MACE-MPA-0 (machine-learned potential) gives Fe3Ag in Pm-3m a transverse speed of sound in a polycrystal of 2.429 km/s and an elastic Debye temperature of 341.9 K.
PET-OMAD-S (machine-learned potential) gives Rb3VO8 in I-42m (remark: without LO-TO splitting) a highest zone-center phonon frequency of 936 cm⁻¹.
PBEsol predicts that ilmenite-type magnesium metatitanate has a lattice constant a of 5.050 Å, a lattice constant c of 13.85 Å, a density of 3.913 g/cm³, a mean distance to the nearest neighbour of 1.901 Å and a mean distance from Ti to its 6 nearest neighbours of 1.980 Å. Measurements on it find a = 5.054, c = 13.905 Å (geikielite, powder, 298 K, after cooling from 890 C, X-ray diffraction) and a density of 3.84 g/cm³ (rhombohedral).
MACE-MPA-0 (machine-learned potential) gives hcp zinc metal ([11-20] axis strained uniaxially by +1.2%) a volume of 15.2 Å³ per atom. When unstrained Zn (P63/mmc) is measured, the volume is 15.21 Å³/atom (diffraction).
PET-OMAD-S (machine-learned potential) gives AlCu in R-3m a bulk modulus of 120 GPa.
r2SCAN gives C15 ZrZn2 in Fd-3m ([001] axis strained uniaxially by -3%) a computed band gap of 0.00 eV. Experiment gives unstrained ZrZn2 (Fd-3m) a band gap of 0 eV (a metal, no gap).
PBEsol gives cuprous bromide in P6_3mc a mean electron effective mass of 0.12 electron masses. As measured, CuBr (phase not stated) has an electron mass of 0.21 m_e (weighted average over directions).
LDA predicts that WC-type molybdenum monophosphide ([1-100] axis strained uniaxially by -0.75%) has a density of states within about 0.2 eV of the Fermi level of 0.380 states/eV per atom, a mean Fermi velocity of 6.348 10⁵ m/s, a Drude plasma energy (mean over directions) of 5.591 eV, a resistivity times mean free path, ρλ (mean over directions) of 10.94 10⁻¹⁶ Ω m², an energy relative to the unstrained cell of 0.767 meV/atom and a uniaxial stress, positive in tension of -2.338 GPa.